DFT results

Task: estimate the DFT (r2SCAN) result for SrIn₂Se₄ (#97).
Answer: magnetic moment 0.00 μB per atom

Q: What does PBE0 give for ZnF2 (P3221)?
A: The mean atomic volume is 19.8 Å3/atom.
Experimentally, ZnF2 (P42/mnm) has a volume of 11.56 Å³/atom (293 K, diffraction).

Q: What does DFT (PBE) give for Nd₃Mg₁₃ (#160)?
A: The elastic shear modulus is 12 GPa and the Young's modulus (Y) is 31 GPa.

Task: estimate the DFT (r2SCAN) result for TiMoF₆ (#14).
Answer: mean atomic volume 13.8 Å3/atom

Task: estimate the DFT (r2SCAN) result for LiNbTeO₆ (#146).
Answer: magnetic moment 0.00 μB per atom

Q: What does the learned potential PET-MAD (on structures that it relaxed and DFT didn't) give for CoNiB₂ (#31) (ion: Co, by: vacancy)?
A: The vacancy-mediated Co migration barrier (MLIP) is 2.11 eV.

Task: estimate the DFT (PBE) result for NaOH (#91).
Answer: B_0 25 GPa

Q: What does HSEsol give for RbCdSb (P-6m2)?
A: The magnetic moment is 0.00 μB per atom.